With r2SCAN+D4, we obtain for BaCdS2O8 in R-3 a min. optical phonon freq. at Γ (imag. as negative) of 86.43 cm-1, an average electronic part of the relative permittivity of 2.818, a polarization-averaged long-wavelength refractive index of 1.679 and a ne − no of -0.019.

With SevenNet-l3i5 (machine-learned potential), we obtain for SrTiPt in P4/nmm a min. optical phonon freq. at Γ (imag. as negative) of 49.97 cm-1.

With MACE-MPA-0 (machine-learned potential), we obtain for ferrous pyrophosphate in C2/m, no. 12 (remark: doubtful: it relaxed to a cell whose proportions differ from the given one's by over 8%) a min. optical phonon freq. at Γ (imag. as negative) of 99.68 cm-1.

With r²SCAN, we obtain for In3Ga2Al2Sb7 in I-4m2, no. 119 a min. optical phonon freq. at Γ (imag. as negative) of 31.97 cm-1, a κl,avg (300 K) of 11.66 W/mK, a 300 K lattice thermal conductivity (LTC) transverse to the c axis of 13.91 W/mK and a direction-averaged lattice contribution to the thermal conductivity at room temperature with every element isotopically pure of 11.77 W/mK.

In experiments on Sr2SiO4 (P21/c), the refractive index is 1.7275 (at 589 nm, least principal value, immersion). Calculations on Sr2SiO4 in Fddd with r2SCAN+D4 yield a min. optical phonon freq. at Γ (imag. as negative) of 65.67 cm-1, an average electronic part of the relative permittivity of 2.913 and a polarization-averaged long-wavelength refractive index of 1.707.

Calculations on InAu2Sb in Pm, no. 6 with GGA-PBEsol yield a min. optical phonon freq. at Γ (imag. as negative) of 36.81 cm-1.

With GGA-PBEsol, we obtain for LiZnSO4F in C2/c, no. 15 a min. optical phonon freq. at Γ (imag. as negative) of -103.3 cm-1, an average electronic part of the relative permittivity of 2.733 and a polarization-averaged long-wavelength refractive index of 1.653.

With GGA-PBEsol, we obtain for CsKTiF6 in P312, no. 149 (with the lattice vectors of CsKZrF6) a min. optical phonon freq. at Γ (imag. as negative) of 36.22 cm-1, an average electronic part of the relative permittivity of 1.966, a polarization-averaged long-wavelength refractive index of 1.402 and a ne − no of -0.025.

With rVV10, we obtain for ordered GaSe0.5S0.5 in P3m1, no. 156 (+1.5% [1-100] uniaxial strain) a min. optical phonon freq. at Γ (imag. as negative) of 20.71 cm-1.

Calculations on nickel monosilicide in P4/nmm, no. 129 with HSEsol+SOC yield a min. optical phonon freq. at Γ (imag. as negative) of 201.6 cm-1.

With PET-MAD-S 1.6 (machine-learned potential), we obtain for Sc2AgF8 in C2/m, no. 12 a min. optical phonon freq. at Γ (imag. as negative) of 74.74 cm-1.

Calculations on CuSiAsSe in R3m, no. 160 with r²SCAN yield a min. optical phonon freq. at Γ (imag. as negative) of 64.23 cm-1.